| Crystal | Symmetry | System | Theory | Remark | Result | lab value |
|---|---|---|---|---|---|---|
| cubic Ba₄Se₃O | Pm-3m | - | PBE | - | lowest Γ-point phonon frequency excluding acoustic modes (imaginary reported as negative) -154.2 cm⁻¹; orientationally averaged electronic relative permittivity ε_r,∞ 5.193; n_avg (long-wavelength limit, mean over directions) 2.279; birefringence Δn (n_e − n_o) 0.000 | - |
| hexagonal ordered InSe₀.₅S₀.₅ | P-6m2 | - | PBE+D3(BJ) | - | lowest Γ-point phonon frequency excluding acoustic modes (imaginary reported as negative) 20.18 cm⁻¹ | - |
| orthorhombic VTaSi₄ | Amm2 | - | PET-OMAD-S (machine-learned potential) | - | lowest Γ-point phonon frequency excluding acoustic modes (imaginary reported as negative) 125.2 cm⁻¹ | - |
| tetragonal K₂PtBr₄ | P4/mmm | under biaxial strain of +2.4% in the (001) plane | PBEsol | - | lowest Γ-point phonon frequency excluding acoustic modes (imaginary reported as negative) 45.80 cm⁻¹ | - |
| tetragonal BiSbO₄ | P-4m2 | - | SevenNet-0 (machine-learned potential) | - | lowest Γ-point phonon frequency excluding acoustic modes (imaginary reported as negative) -200.7 cm⁻¹ | - |
| Zn2SSe | P3m1 | - | PBEsol | - | lowest Γ-point phonon frequency excluding acoustic modes (imaginary reported as negative) 59.53 cm⁻¹ | - |
| monoclinic ordered In₀.₃₇₅Al₀.₆₂₅P | Cm | - | PET-OMat-S (machine-learned potential) | - | lowest Γ-point phonon frequency excluding acoustic modes (imaginary reported as negative) 50.73 cm⁻¹ | - |
| tetragonal Sr₂TiPbO₆ | P4/mmm | - | PBE | - | lowest Γ-point phonon frequency excluding acoustic modes (imaginary reported as negative) -284.4 cm⁻¹ | - |
| cubic Sr₃Hg | Fm-3m | in the Sr₃In lattice | PET-OMAD-S (machine-learned potential) | - | lowest Γ-point phonon frequency excluding acoustic modes (imaginary reported as negative) 18.21 cm⁻¹ | - |
| tetragonal TlYTe₂ | I4/mcm | - | PET-OMAD-S (machine-learned potential) | - | lowest Γ-point phonon frequency excluding acoustic modes (imaginary reported as negative) 29.65 cm⁻¹ | - |
| tetragonal NaAgSe | P4/nmm | - | MACE-MPA-0 (machine-learned potential) | - | lowest Γ-point phonon frequency excluding acoustic modes (imaginary reported as negative) 62.44 cm⁻¹ | - |
| rhombohedral MgCd₂ZnO₄ | R3m | - | PBEsol | - | lowest Γ-point phonon frequency excluding acoustic modes (imaginary reported as negative) 35.02 cm⁻¹ | - |
| rhombohedral Hf₂Zr₂C₃N | R3m | - | MACE-MPA-0 (machine-learned potential) | - | lowest Γ-point phonon frequency excluding acoustic modes (imaginary reported as negative) 92.72 cm⁻¹ | - |
| CuPt-ordered In₀.₅Ga₀.₅Sb | - | - | PBE | - | lowest Γ-point phonon frequency excluding acoustic modes (imaginary reported as negative) 37.03 cm⁻¹ | - |
| trigonal CuAlTe₂ | P3m1 | under biaxial strain of -3% in the (0001) plane | PBE | - | lowest Γ-point phonon frequency excluding acoustic modes (imaginary reported as negative) 15.06 cm⁻¹ | - |
| delafossite CuAlO2 | R-3m | - | PBEsol | - | lowest Γ-point phonon frequency excluding acoustic modes (imaginary reported as negative) 152.2 cm⁻¹; orientationally averaged electronic relative permittivity ε_r,∞ 5.652; n_avg (long-wavelength limit, mean over directions) 2.377; birefringence Δn (n_e − n_o) -0.347 | electronic permittivity = 5.1 (single crystal, in the basal plane, fit to refractive-index dispersion from interference fringes) |
| rhombohedral ordered NiGe₀.₂₅Si₀.₇₅ | R3 | - | PET-OMat-S (machine-learned potential) | - | lowest Γ-point phonon frequency excluding acoustic modes (imaginary reported as negative) 104.8 cm⁻¹ | - |
| Mg4GeSnO8 | P3m1 | - | SevenNet-0 (machine-learned potential) | - | lowest Γ-point phonon frequency excluding acoustic modes (imaginary reported as negative) 72.75 cm⁻¹ | - |
| HfZrS₂Se₂ | - | atomically thin sheet | PET-OMat-S+D3(BJ) (machine-learned potential) | - | lowest Γ-point phonon frequency excluding acoustic modes (imaginary reported as negative) 51.90 cm⁻¹ | - |
| rhombohedral PbSi₄Ge₅ | R3m | - | MACE-MPA-0 (machine-learned potential) | - | lowest Γ-point phonon frequency excluding acoustic modes (imaginary reported as negative) 32.97 cm⁻¹ | - |
| Pb2MgS2Se | P-3m1 | +3% biaxial strain in the (0001) plane, other dimensions held | rev-vdW-DF2 | doubtful | lowest Γ-point phonon frequency excluding acoustic modes (imaginary reported as negative) -253.4 cm⁻¹ | - |
| cubic AgAl₅Se₈ | F-43m | - | MACE-MPA-0+D3(BJ) (machine-learned potential) | - | lowest Γ-point phonon frequency excluding acoustic modes (imaginary reported as negative) 64.31 cm⁻¹ | - |
| HfTa2C2Si | P-3m1 | - | MACE-MPA-0 (machine-learned potential) | - | lowest Γ-point phonon frequency excluding acoustic modes (imaginary reported as negative) 73.05 cm⁻¹ | - |
| trigonal MgCd₂CoO₄ | P3m1 | - | SevenNet-0 (machine-learned potential) | not the ground state | lowest Γ-point phonon frequency excluding acoustic modes (imaginary reported as negative) 39.19 cm⁻¹ | - |